With HSE06 hybrid DFT, we obtain for a (11-20)-cut slab of LuFrS2 (≈8-Å-thick layer, indices in the ordered crystal's lattice basis) a computed band gap of 3.2 eV.
With HSE06 hybrid DFT, we obtain for the (101) surface of Cu2La2CaO6 (I4/mmm) (11.1-Å-thick slab) a computed band gap of 0.0 eV.
Calculations on CdZn2S2Se (P63mc) with GGA-PBEsol yield a computed band gap of 1.3 eV.
Calculations on AgLi5O4 (C2/m) with N12-SX yield a computed band gap of 3.4 eV.
With HSE06 hybrid DFT, we obtain for MnPrSi (P4/nmm) a computed band gap of 0.0 eV.
Calculations on the (100) surface of Ni7Si3 (C2/m) (6.0-Å-thick slab) with GGA-PBEsol yield a computed band gap of 0.0 eV.
With DFT-LDA, we obtain for the (100) surface of Ti2Sc2Ge2N (I4/mmm) (8.0-Å-thick slab) a computed band gap of 0.0 eV.
In experiments on bulk FeB4 (Pnnm), the band gap is 0 eV (a metal, no gap). Calculations on the (001) surface of orthorhombic FeB4 (9.0-Å-thick slab) with GGA-PBEsol yield a computed band gap of 0.0 eV.